When SnTl₂F₆ (Fm3̄m) is calculated with HSE06, the computed lowest direct band-gap energy E_dir is 5.650 eV.
When HfTaSi2C4 (P3m1) is calculated with r²SCAN, the density of states within about 0.2 eV of the Fermi energy is 0.357 states/eV per atom.
When C₂₄H₁₅NF₆O₈S₈ (P1̄) is calculated with rVV10 (remark: without LO-TO splitting), the highest phonon wavenumber at q = 0 (without LO–TO splitting) is 3153 cm^-1.
When Ag2CuSn (P4/mmm) is calculated with PBEsol, the compression modulus is 109 GPa.
When Al₄Cu₂TaNb (C2) is calculated with HSE06, the density of states within about 0.4 eV of the Fermi energy is 0.508 states/eV per atom.
When Ta₂WNbTe₈ (Pmm2) is calculated with rev-vdW-DF2, the density of states within about 0.4 eV of the Fermi energy is 0.649 states/eV per atom.
When IrSnSe4 (P2/m) is calculated with r2SCAN+D3(BJ), the theoretical density is 7.824 g/cm^3, the ⟨d_NN⟩ is 2.522 Å, the lattice constant a is 5.273 Å, the b is 3.785 Å, the unit cell dimension c is 6.665 Å and the interaxial angle β in the conventional cell is 90.79 deg.
When Fe₃UB₂ (P6/mmm) is calculated with PBEsol (remark: without LO-TO splitting), the highest phonon wavenumber at q = 0 (without LO–TO splitting) is 704 cm^-1.
When PdCo₂Os₄Mn (I4/mmm) is calculated with MACE-MPA-0 (machine-learned potential) (remark: without LO-TO splitting), the highest phonon wavenumber at q = 0 (without LO–TO splitting) is 244 cm^-1.
We ran PBEsol on fergusonite yttrium niobate and found that its average volume per atom is 12.1 Å³ per atom. Experimentally, YNbO4 (C2/c) has a volume of 12.36 Å³/atom (diffraction).
We ran HSE06 on Zn₃Hg₂S₅ (R3m) and found that its ΔH_f is -0.62 eV per atom.
We ran PBEsol on Zr3Co3Zn2Hg (Ama2) (Pm order with 67% unlike pairs) and found that its magnetization M is 0.04 μB/atom.
We ran v2-sregTM on Cu₃PtCo₃ (Imm2) and found that its magnetization M is 0.76 μB/atom.
When V₂HfSiC₄ (P3m1) is calculated with AM05 (remark: doubtful: it includes the strain energy of another functional's geometry), the ΔH_f is 0.04 eV per atom.
We ran rMS-RPBEl on C₆H₈Al₂O₄ (P1̄) (-1% uniaxial strain parallel to [001]) and found that its CBM effective mass is 0.86 m0.
We ran PBEsol on InS2 (P-3m1) and found that its compression modulus is 65 GPa.
We ran PET-OMat-S (machine-learned potential) on Sc2CrNi9 (P4/mmm) (+0.5% uniaxial strain along [001]) and found that its average volume per atom is 12.1 Å³ per atom.
When Sn₇Fe₇F₃₄ (C2/m) is calculated with PBEsol+SOC (remark: not the ground state), the magnetization M is 0.71 μB/atom.
We ran PBEsol on Sn₂LaKO₆ (P4/mmm) and found that its compression modulus is 157 GPa.
We ran PBE on Ni₁₁MoY (Imm2) and found that its magnetization M is 0.00 μB/atom.
When Ti₂Ca₂As₂OCl₂ (I4/mmm) (-0.75% (001) biaxial strain) is calculated with PBEsol, the computed electronic band gap is 0.00 eV.
When ZrLa₂N₂Se₂ (I4/mmm) is calculated with PBEsol (remark: doubtful), the CBM effective mass is 0.24 m0.
When monoclinic barium bismuthate (C2/m) is calculated with PBEsol (remark: doubtful: the gap is so narrow that the bands may be crossed or inverted), the computed electronic band gap is 0.02 eV.
We ran PBEsol+DMFT on cubic spinel V₂MgO₄ (remark: not the ground state) and found that its maximum dynamically screened moment of a d shell in the paramagnetic state is 1.926 Bohr magnetons and its instantaneous d-shell moment (maximum over sites) is 2.144 Bohr magnetons.
When Mg2CdSe3 (C2/m) is calculated with PET-MAD-S 1.6 (machine-learned potential), the average volume per atom is 21.4 Å³ per atom.
When TaNTe (P4/nmm) is calculated with r2SCAN+D3(BJ), the ΔH_f is -0.76 eV per atom.
We ran LDA on rock-salt niobium carbide (Fm3̄m) (+1.6% biaxial strain parallel to (110), zero out-of-plane strain) and found that its density of states within about 0.2 eV of the Fermi energy is 0.385 states/eV per atom and its average electron speed at the Fermi level is 7.727 10⁵ m/s.
When Se2I (C2/m) is calculated with r2SCAN+D3(BJ), the average volume per atom is 31.5 Å³ per atom.
We ran r²SCAN on Mg₂Cd₅Se₂Te₅ (R3m) and found that its theoretical density is 5.086 g/cm^3, its ⟨d_NN⟩ is 2.754 Å, its lattice constant a is 4.527 Å, its unit cell dimension c is 77.62 Å and its average distance from the Mg site to its 4 nearest neighbors is 2.748 Å.
When AuCs₅O₂Se (P4/mmm) is calculated with HSE06, the theoretical density is 4.735 g/cm^3, the ⟨d_NN⟩ is 2.742 Å, the lattice constant a is 5.916 Å, the unit cell dimension c is 9.744 Å and the average distance from the Se site to its 12 nearest neighbors is 3.979 Å.
We ran PBEsol on La3Zn4Si2 (P-62m) and found that its C33 is 133.5 GPa, its C44 is 61.10 GPa and its Poisson's ratio (Voigt–Reuss–Hill average) is 0.321.
We ran PBEsol on MoSb₂ (Pnnm) and found that its density of states within about 0.4 eV of the Fermi energy is 0.861 states/eV per atom.